Simulation summary

At the PET-OMat-S (machine-learned potential) level, ZnMg2STe2 (P3m1) shows a GH of 13.29 GPa, a Young's modulus (Voigt–Reuss–Hill average) of 35.81 GPa, an elastic modulus C11 of 54.68 GPa, an elastic modulus C12 of 29.64 GPa, an elastic modulus C13 of 26.46 GPa and an elastic modulus C33 of 80.33 GPa. At the rev-vdW-DF2 level, ordered W0.75Mo0.25Te2 (Pmm2) shows an a-axis lattice constant of 3.536 Å, a length of lattice vector b of 14.10 Å, a lattice parameter c of 6.125 Å, a crystallographic density Dx of 9.073 g cm⁻³, an average nearest-neighbor distance ⟨dNN⟩ of 2.735 Å and a min. Mo–1NN distance of 2.732 Å. According to PET-MAD-S 1.6 (machine-learned potential), NiAs-type PtSb (started as P63/mmc) has a volume of 21 Å3/atom. Experiment gives it a volume of 20.10 Å³/atom (diffraction). According to PBEsol, γ-TiAl (P4/mmm) (+2% uniaxial strain along [100]) has a lowest zone-center optical phonon frequency (negative if imaginary) of 271.4 cm-1. According to PET-OMat-S (machine-learned potential), gamma-brass Zn8Au5 has an enthalpy of formation of -0.2 eV/atom. At the PBE+U level, CoLiNa2F6 (P2_1/c) shows an enthalpy of formation of -2.8 eV/atom. According to SevenNet-l3i5 (machine-learned potential), Pb8S2Se3Te3 (Pmm2) (+2% uniaxial strain along [001]) has a volume of 32 Å3/atom. According to PW91+SOC, ZnPdTaZr (P4mm) has a density of states N(E) averaged over approximately EF ± 0.2 eV of 1.008 states/eV per atom and an avg. Fermi velocity vF of 3.208 10⁵ m/s. At the PET-MAD-S 1.6 (machine-learned potential) level, thenardite (Na2SO4) (Fddd) (+2% uniaxial strain along [100]) shows an elastic strain energy of 1.090 meV/atom and an applied uniaxial stress (σ > 0 for tension) of 1.383 GPa. At the PBEsol level, Pb2SnS3 (Immm) shows a lowest zone-center optical phonon frequency (negative if imaginary) of -51.00 cm-1. At the PBE+U level, Ba2RuCoO6 (P3m1) shows a net spin moment of 0.4 μB per atom. According to revPBE, InCuPCl (P-6m2) (remark: doubtful: it includes the strain energy of another functional's geometry) has an enthalpy of formation of 0.1 eV/atom. According to Stillinger-Weber (force field), zincblende GaN (F-43m) (at 4.5 GPa) has a volume of 11 Å3/atom. Measurements on GaN (P63mc) at ambient pressure find a volume of 11.52 Å³/atom (diffraction). According to rev-vdW-DF2, MnNbSe4 (P-6m2) has an enthalpy of formation of -0.6 eV/atom. According to PET-OMat-S (machine-learned potential), Ru4Ge3Pb (R3) has a GH of 56.02 GPa, a Young's modulus (Voigt–Reuss–Hill average) of 149.6 GPa, an elastic modulus C11 of 234.1 GPa, an elastic modulus C12 of 113.7 GPa, an elastic modulus C13 of 110.0 GPa and an elastic modulus C33 of 224.8 GPa. At the PBE+U level, VScO2F2 (C2/c) shows an a-axis lattice constant of 11.58 Å, a length of lattice vector b of 4.955 Å, a lattice parameter c of 5.753 Å and a β (conventional cell) of 95.90 degrees. At the PBE level, MnHg (Pm-3m) (on the lattice of MnZn) shows a calculated band gap of 0.0 eV. At the GFN1-xTB (tight binding) level, GeSi2N4 (Pm) (+2.4% biaxial strain in the (100) plane, other dimensions held) shows a direction-averaged hole mass mh (harmonic mean) of 1.978 m₀, an elastic strain energy of 16.37 meV/atom and an avg. in-plane stress (+ = tension) of 8.831 GPa. According to GFN1-xTB (tight binding), HfTi3O8 (C222) (-1.2% uniaxial strain along [010]) has an elastic strain energy of 0.327 meV/atom and an applied uniaxial stress (σ > 0 for tension) of -0.792 GPa. At the PET-OMat-S (machine-learned potential) level, Co2Ru2TiTa (Imm2) shows an enthalpy of formation of -0.2 eV/atom. At the PET-MAD-S 1.6 (machine-learned potential) level, SnTiPbSrO6 (R3m) (-1.5% uniaxial strain along [0001]) shows a volume of 13 Å3/atom. According to PET-OMat-S (machine-learned potential), CdZnSeTe (Pmm2) (-2% uniaxial strain along [010]) has a volume of 29 Å3/atom. At the LDA level, GaIn2ScO6 (R3) shows a me* of 0.29 m₀. According to PBEsol, TiNiLa2S6 (Fm-3m) has an a-axis lattice constant of 9.148 Å, a crystallographic density Dx of 5.004 g cm⁻³ and an average nearest-neighbor distance ⟨dNN⟩ of 2.446 Å.